Calculated properties

Crystal, Symmetry, Case, Method, Result, experimental value
ilmenite-type CoTiO₃, -, "Hf incorporated on the Ti sublattice (HfTi), substitution level 1/8", PBE, lattice constant a 5.101 Å; lattice constant c 14.02 Å; mean distance from the doped site to its 6 nearest neighbours 2.093 Å; change in volume per atom 1.669 %, -
Zr₂CN, #187, "P incorporated on the N sublattice (PN), substitution level 1/8", PBEsol, lattice constant a 3.251 Å; lattice constant c 11.06 Å; mean distance from the doped site to its 8 nearest neighbours 2.551 Å; change in volume per atom 3.141 %, -
YSc₂InN₄, #123, "O incorporated on the N sublattice (ON) (next to 2 In and 4 Sc), substitution level 1/16", PBEsol, lattice constant a 4.623 Å; lattice constant c 4.642 Å; mean distance from the doped site to its 6 nearest neighbours 2.370 Å; change in volume per atom -0.124 %, -
In₂Ga₂P₃Bi, #8, "Sn incorporated on the In sublattice (SnIn) (next to 4 P), with 25% tin", PBEsol, lattice constant a 14.37 Å; lattice constant b 3.959 Å; lattice constant c 7.279 Å; mean distance from the doped site to its 4 nearest neighbours 2.684 Å; change in volume per atom -0.197 %, -
RuIr₂NiSi₈, #65, -, r2SCAN, lattice constant a 7.943 Å; lattice constant b 11.17 Å; lattice constant c 3.946 Å, -
Ba₃Al₂Si₂, #71, -, PBEsol, lattice constant a 4.260 Å; lattice constant b 5.004 Å; lattice constant c 19.84 Å, "a = 4.204, b = 5.081, c = 19.57 Å (diffraction, on the paper's own axes)"
TaMo₄, #87, -, LDA, lattice constant a 7.027 Å; lattice constant c 3.140 Å, -
ordered HfSe₁.₇₅Te₀.₂₅, #6, "P incorporated on the Se sublattice (PSe) (site 4 of 7), substitution level 1/14", PBE+D3(BJ), lattice constant a 6.447 Å; lattice constant b 3.715 Å; lattice constant c 12.24 Å; mean distance from the doped site to its 3 nearest neighbours 2.541 Å; change in volume per atom -1.738 %, -
ordered Mg₀.₅Zn₀.₅O, -, "slab model of the (010) surface, thickness ≈ 11 Å, indexed as {10-10} in the underlying hexagonal cell", PBEsol, lattice constant a 3.273 Å; lattice constant b 5.161 Å; mean distance to the nearest neighbour 1.931 Å; height between the outermost atoms 9.340 Å, -
In2Al2PAs3, Pm, "Pb substituting for In (next to 3 As and 1 P), 25% Pb", LDA, lattice constant a 5.809 Å; lattice constant b 4.080 Å; lattice constant c 8.310 Å; mean distance from the doped site to its 4 nearest neighbours 2.745 Å; change in volume per atom 2.554 %, -
4H-Ag, #194, -, LDA, lattice constant a 2.833 Å; lattice constant c 9.248 Å, "a = 2.886, c = 10 Å (diffraction)"
MnSe, -, "slab model of the (001) surface, with a thickness of about 10 Å", LDA, lattice constant a 3.609 Å; mean distance to the nearest neighbour 2.482 Å; height between the outermost atoms 7.908 Å, -
MoCoSi, #216, -, PBE, lattice constant a 5.546 Å; density 7.124 g/cm³; mean distance to the nearest neighbour 2.402 Å; shortest distance between two atoms 2.402 Å, -
C15 ZrV2, Fd-3m, -, r2SCAN, lattice constant a 7.336 Å, a = 7.416 Å (MgCu2 type)
MnP-type CoAs, -, -, PBE, lattice constant a 5.277 Å; lattice constant b 3.503 Å; lattice constant c 5.868 Å; density 8.197 g/cm³; mean distance to the nearest neighbour 2.316 Å; shortest distance between two atoms 2.316 Å, "a = 5.286, b = 3.488, c = 5.867 Å (diffraction, on the paper's own axes), density = 8.22 g/cm³ (orthorhombic, 298 K)"
SbP₂, #11, -, PBE+D3(BJ), lattice constant a 4.128 Å; lattice constant b 3.762 Å; lattice constant c 7.807 Å; density 5.168 g/cm³; mean distance to the nearest neighbour 2.407 Å; β of the conventional cell 103.1 °, -